[DFT (LDA)] Ga2BaSi2 (Cmcm) (remark: doubtful: it includes the strain energy of another functional's geometry): energy of formation = -0.34 eV per atom
[DFT (r2SCAN)] Ti3Co3NiPtAl2 (Cm): energy of formation = -0.62 eV per atom
[hybrid DFT (HSE06)] Cu4C4N4Se3S (Cm): energy of formation = 0.16 eV per atom
[DFT (r2SCAN)] Al3InSb2As2 (P1): energy of formation = -0.37 eV per atom
[PET-MAD-S 1.6 (machine-learned potential)] PdRbF6 (R-3m): energy of formation = -1.79 eV per atom
[DFT (r2SCAN)] Zr8PdPt7Sn2Ge2Si4 (Cm): energy of formation = -1.09 eV per atom
[rev-vdW-DF2] Mo4TaSe10 (P1) (remark: doubtful: it includes the strain energy of another functional's geometry): energy of formation = -0.68 eV per atom
[GAM] Zn8AuCuHf2 (Immm) (remark: doubtful: it includes the strain energy of another functional's geometry): energy of formation = -0.05 eV per atom
[WC] Fe2P-type Pt2Ge (remark: doubtful: it includes the strain energy of another functional's geometry): energy of formation = -0.36 eV per atom
[TM] NbTaO5 (P4/nmm): energy of formation = -2.72 eV per atom
[rVV10] AlCrSe3 (Cmc2_1): energy of formation = -0.66 eV per atom
[r2SCAN+SOC] PdY2Ge2 (P4/mbm): energy of formation = -0.97 eV per atom
[LAK] Pb2NaLiBr4Cl2 (P1) (remark: doubtful: it includes the strain energy of another functional's geometry): energy of formation = -1.61 eV per atom
[r2SCAN+rVV10] Zr7HfTi (P-6m2): energy of formation = 0.00 eV per atom
[DFT (PBEsol)] ZrHf3Li2N6 (Cm) (remark: doubtful: it relaxed to a cell whose proportions differ from the given one's by over 8%): energy of formation = -1.66 eV per atom
[r2SCAN+SOC] YAu2In (P63/mmc) (remark: doubtful: it includes the strain energy of another functional's geometry): energy of formation = -0.80 eV per atom
[PET-MAD-S 1.6 (machine-learned potential)] In4ZrHf2 (P4/mbm): energy of formation = -0.17 eV per atom
[SG4] Na2ScSbSe2S2 (P2/m): energy of formation = -1.11 eV per atom
[DFT (LDA)] Ir2CoMn3Si6 (C2/m) (remark: doubtful: it includes the strain energy of another functional's geometry): energy of formation = -0.52 eV per atom
[r2SCAN+SOC] PdBaSiGe2 (I4mm) (remark: doubtful: it includes the strain energy of another functional's geometry): energy of formation = -0.55 eV per atom
[DFT (LDA)] Sc3SiN (P4/mbm) (remark: doubtful: it includes the strain energy of another functional's geometry): energy of formation = -1.35 eV per atom
[DFT (r2SCAN)] GaInNSb (Pmn2_1): energy of formation = 0.00 eV per atom
[DFT (PBEsol)] AgPd2Ti2 (P4/mbm): energy of formation = -0.39 eV per atom
[DFT (LDA)] HfZr3Se4Te4 (Cm) (remark: doubtful: it includes the strain energy of another functional's geometry): energy of formation = -1.09 eV per atom
[DFT (LDA)] Pt3TaMg2 (P4/mmm) (remark: doubtful: it includes the strain energy of another functional's geometry): energy of formation = -0.79 eV per atom
[DFT (PBEsol)] Pd3AsSe (C2/m): energy of formation = -0.27 eV per atom
[PET-MAD-S 1.6 (machine-learned potential)] BaZn2Ga5 (Immm): energy of formation = -0.26 eV per atom
[optB86b-vdW] Co2PdNi2 (R3m) (remark: doubtful: it includes the strain energy of another functional's geometry): energy of formation = 0.08 eV per atom
[DFT (LDA)] chalcopyrite CuInS2 (I-42d): energy of formation = -0.63 eV per atom [expt.: formation enthalpy = -221.7 kJ/mol]
[MACE-MPA-0 (machine-learned potential)] PbCaSrBaSe4 (P2/m): energy of formation = -1.65 eV per atom
[hybrid DFT (HSE06)] Sn4RuP4 (P1): energy of formation = -0.21 eV per atom
[MACE-MPA-0 (machine-learned potential)] Sn2CuPd (P-3m1): energy of formation = -0.27 eV per atom